{"compound": "tetragonal bismuth ferrite", "system": "(001) in-plane biaxial strain of +1.6%, no out-of-plane cell relaxation", "measured": "BiFeO3 (perovskite): saturation moment per atom = 0.01 μB (in a saturating field, 5 K, weak ferromagnetism of canted antiferromagnet, epitaxial film, SQUID magnetometry)", "method": "vdW-DF", "net magnetization [Bohr magnetons per atom]": 0.00}
{"compound": "monoclinic Ga4TeSe2S", "space_group": "Cm, no. 8", "system": "biaxially strained by +1.2% in the (001) plane", "method": "DFT-PBEsol", "orientationally averaged effective hole mass (harmonic average) [m0]": 0.291}
{"compound": "antiperovskite Sc3AlC", "method": "DFT (LDA)", "cell volume per atom [Å³ per atom]": 17.3}
{"compound": "SnPtS4", "space_group": "P3m1", "method": "DFT (LDA)", "orientationally averaged effective hole mass (harmonic average) [m0]": 1.019}
{"compound": "orthorhombic ordered InP0.25As0.75", "space_group": "I2_12_12_1, no. 24", "method": "PET-OMat-S (machine-learned potential)", "cell volume per atom [Å³ per atom]": 28.8}
{"compound": "γ-aluminum hydride", "system": "+2% strain along the [100] axis, no transverse cell relaxation", "method": "DFT-PBEsol", "static dielectric constant": 9.8}
{"compound": "monoclinic ordered Zr0.5Ti0.5N", "space_group": "C2/m, no. 12", "system": "-4.5% strain along the [001] axis, no transverse cell relaxation", "method": "DFT-PBEsol", "density of states within about 0.4 eV of the Fermi energy [states/eV per atom]": 0.360, "strain-induced change in total energy [meV per atom]": 36.84, "uniaxial stress σ (positive in tension) [GPa]": -25.62}
{"compound": "tetragonal BaCaRu2O6", "space_group": "I-42m, no. 121", "system": "in the SrCaRu2O6 lattice", "method": "DFT (LDA)", "density of states within about 0.2 eV of the Fermi energy [states/eV per atom]": 0.779}
{"compound": "rhombohedral HfWCSi", "space_group": "R3m, no. 160", "method": "SevenNet-l3i5 (machine-learned potential)", "cell volume per atom [Å³ per atom]": 14.3}
{"compound": "orthorhombic EuRhAs2", "space_group": "Pnma, no. 62", "method": "PBE+U", "E_form [eV/atom]": -0.81}
{"compound": "SnSi2O6", "space_group": "C2/c", "method": "DFT-PBEsol", "calculated minimum direct band gap [eV]": 3.291}
{"compound": "perovskite magnesium metagermanate", "space_group": "Pnma, no. 62", "system": "biaxially strained by +1% in the (001) plane", "measured": "unstrained MgGeO3 (Pbca): optical gap = 5.68 eV (polycrystal, 295 K, diffuse reflectance)", "method": "DFT-PBEsol", "calculated band-gap energy [eV]": 2.98}
{"compound": "ZrI2", "system": "sheet", "method": "DFT-PBEsol", "calculated minimum direct band gap [eV]": 0.537}
{"compound": "trigonal AlYIn2O6", "space_group": "P3m1, no. 156", "system": "at a pressure of 9 GPa", "method": "GW (G0W0@PBE)", "calculated band-gap energy [eV]": 3.14}
{"compound": "rhombohedral Bi2Te3 (bismuth telluride)", "space_group": "R-3m, no. 166", "system": "biaxially strained by -0.5% in the (0001) plane", "method": "PBE+D3(BJ)", "strain-induced change in total energy [meV per atom]": 0.423, "average in-plane stress (σxx + σyy)/2 (tensile > 0) [GPa]": -0.365}
{"compound": "cubic MgTi2O4", "system": "biaxially strained by +1% in the (001) plane", "method": "MACE-MPA-0 (machine-learned potential)", "strain-induced change in total energy [meV per atom]": 1.375, "average in-plane stress (σxx + σyy)/2 (tensile > 0) [GPa]": 1.966}
{"compound": "monoclinic TaSbO5", "space_group": "Pm, no. 6", "system": "(001) in-plane biaxial strain of -4.5%, no out-of-plane cell relaxation", "method": "DFT-PBEsol", "static dielectric constant": 14.6}
{"compound": "CaH2", "space_group": "Fm-3m", "system": "at 1.5 GPa", "method": "AM05", "lowest Γ-point phonon frequency excluding acoustic modes (imaginary reported as negative) [cm^-1]": 708.5}
{"compound": "trigonal Ti2ZrCN2", "space_group": "P3m1, no. 156", "method": "WC", "density of states within about 0.2 eV of the Fermi energy [states/eV per atom]": 0.381}
{"compound": "rhombohedral Mg2ZrTiS6", "space_group": "R3, no. 146", "method": "optB86b-vdW", "calculated minimum direct band gap [eV]": 1.353}
{"compound": "trigonal ordered ZrS0.5Te1.5", "space_group": "P-3m1, no. 164", "method": "rev-vdW-DF2", "theoretical density [g/cm^3]": 5.885, "average nearest-neighbour interatomic distance [Å]": 2.805, "unit-cell parameter a [Å]": 3.821, "c lattice constant [Å]": 26.65, "⟨d⟩ from the Zr site to its 6 NNs [Å]": 2.838}
{"compound": "orthorhombic ordered Si0.25Ge0.75O2", "space_group": "Immm, no. 71", "system": "(001) in-plane biaxial strain of -3%, no out-of-plane cell relaxation", "method": "HSE06@PBE", "calculated band-gap energy [eV]": 4.71}
{"compound": "monoclinic ordered Si1.5Ge0.5C", "space_group": "Cm, no. 8", "system": "biaxially strained by -1.6% in the (001) plane", "method": "PET-MAD-S 1.6 (machine-learned potential)", "cell volume per atom [Å³ per atom]": 12.8}
{"compound": "tetragonal Zr2NS", "space_group": "P4/mmm, no. 123", "method": "DFT-PBE", "density of states within about 0.2 eV of the Fermi energy [states/eV per atom]": 0.546, "average vF [10⁵ m/s]": 7.796}
{"compound": "rhombohedral BiRuFe2O6", "space_group": "R3, no. 146", "method": "PET-OMat-S (machine-learned potential)", "bulk modulus [GPa]": 142}
{"compound": "alpha-tellurium dioxide", "space_group": "P4_12_12, no. 92", "system": "ε_[110] = -3.6%, uniaxial", "measured": "TeO2 (P41212): optical gap = 3.69 eV (from a Tauc plot for an indirect gap, at room temperature, by diffuse reflectance, on a powder)", "method": "WC", "calculated band-gap energy [eV]": 2.75}
{"compound": "ZrSeTe", "system": "ultrathin sheet, uniaxially strained in-plane by +1.6%, normal to a shortest lattice vector", "method": "DFT-PBEsol", "average nearest-neighbour interatomic distance [Å]": 2.736, "thickness d from the bottommost to the topmost atom [Å]": 3.362, "shortest center-to-vertex distance in the Te coordination polyhedron [Å]": 2.896, "maximum first-shell Te–neighbour separation r_max [Å]": 2.910, "in-plane lateral strain [%]": -0.282}
{"compound": "monoclinic InGaO3", "method": "DFT-PBE", "unit-cell parameter a [Å]": 11.37, "cell parameter along the b axis [Å]": 3.197, "c lattice constant [Å]": 6.873, "theoretical density [g/cm^3]": 6.398, "average nearest-neighbour interatomic distance [Å]": 1.994, "conventional unit cell angle β [degrees]": 104.8}
{"compound": "In2PSb", "space_group": "P-4m2", "method": "DFT (LDA)", "remark": "without LO-TO splitting", "top zone-centre optical mode [cm^-1]": 297}
{"compound": "monoclinic BaPb7Zn4S12", "space_group": "Pm, no. 6", "method": "revTPSS", "orientationally averaged effective hole mass (harmonic average) [m0]": 0.375}
{"compound": "hexagonal BaSrMn2O6", "space_group": "P-6m2, no. 187", "system": "ε_[1-100] = +2.4%, uniaxial", "method": "DFT-PBE", "remark": "not the ground state; doubtful: the gap is so narrow that the bands may be inverted", "orientationally averaged effective hole mass (harmonic average) [m0]": 3.120}
{"compound": "trigonal Ge3Si5C5Sn3", "space_group": "P3m1, no. 156", "method": "rSCAN", "density of states within about 0.4 eV of the Fermi energy [states/eV per atom]": 0.145}